Simulation summary

According to r2SCAN+D3(BJ), In substituting for Mg (site 1 of 2) in MgCdTe2 in R3m (1 in 8) has a calculated max. energy gap near E_F of 1.103 eV and a calculated E_gap (HOMO-LUMO) of 0.000 eV.
At the DFT-PBEsol level, the (100) surface of RbCrI3 in C2/m (20.4 Å film) shows a work function of 3.59 eV.
At the DFT (LDA) level, a (010) film of Co2Pt2NiAl (roughly 7 angstroms thick, using the ordered phase's crystallographic axes, outermost aluminum atoms replaced by ruthenium) shows a net magnetization of 0.78 μ_B/atom.
According to DFT-PBEsol, AuAlS2 in R-3m, no. 166 has an elastic constant C13 of 55.61 GPa, an elastic constant C33 of 352.1 GPa, an elastic constant C44 of 12.70 GPa, a Poisson's ratio (Hill) of 0.341, a longitudinal wave speed c_L in a polycrystal of 4.504 km s⁻¹ and a v_t (polycrystal) of 2.212 km s⁻¹.
According to r2SCAN+D3(BJ), P_Se (site 3 of 4) in ordered SnS1.2Se0.8 in Cm, no. 8 (on 1 of 8 sublattice sites) has a substitution energy of 1.98 eV.
According to HISS, the (010) Cs2PbSbH surface in P2_1/m, no. 11 (7.0 Å thick film) has a VBM depth below vacuum of 3.43 eV.
According to DFT-r2SCAN, Ta_W (site 1 of 2) in MgW4Ir5 in P4/mmm, no. 123 (on 1 of 16 sublattice sites) has a unit-cell edge length a of 2.798 angstrom, a unit cell dimension c of 19.10 angstrom, an average distance from the dopant site to its 12 nearest neighbors of 2.763 angstrom and an atomic volume change ΔΩ/Ω_0 of 0.291 %.
At the optB88-vdW level, V_Ge^0 (site 1 of 2) in SnGe2Te3 in P3m1, no. 156 (24-atom cell, μ_i = μ_i(pure element)) (remark: doubtful: it includes the strain energy of another functional's geometry) shows an energy of formation of 0.42 eV.
At the PET-OMat-S (machine-learned potential) level, ScCuPb in P-62m shows a mean atomic volume of 20.3 Å^3/atom.
At the DFT-HSE06 level, ordered Sr0.5Ca0.5Ni2Sn in P-6m2, no. 187 shows an elastic constant C33 of 85.88 GPa, an elastic constant C44 of 16.95 GPa and a Poisson's ratio (Hill) of 0.298.
According to PET-OMat-S+D3(BJ) (machine-learned potential), Sb2S2Te in R-3m, no. 166 has a mean atomic volume of 26.6 Å^3/atom.
According to DFT-PBEsol, NiPt in I4_1/amd, no. 141 has a net magnetization of 0.51 μ_B/atom. In experiments on Ni0.5Pt0.5 (alloy, Fm-3m), the saturation moment per atom is 0.22 μB (average moment per atom).
According to DFT-PBEsol, Sb_W in WAl12 in Im-3, no. 204 (on 1 of 4 sublattice sites) has a mean density of states in a window of roughly ±0.4 eV centred on E_F of 0.334 states/eV per atom.
According to DFT-r2SCAN, the (100) Fe2Ni5 surface in C2/m, no. 12 (15.0 Å thick film) (remark: doubtful: it includes the strain energy of another functional's geometry) has a surface energy per unit area of 2.43 J/m^2.
According to DFT-r2SCAN, a neutral B vacancy (next to 2 As and 2 P) in B4P2AsSb in Pmm2 (32-atom cell) has an average displacement of first-nearest-neighbor atoms away from the defect site of 0.054 angstrom and a largest displacement magnitude among host-lattice atoms of 0.150 angstrom.
At the DFT (LDA) level, VPd3 in Pm-3m shows a net magnetization of 0.30 μ_B/atom.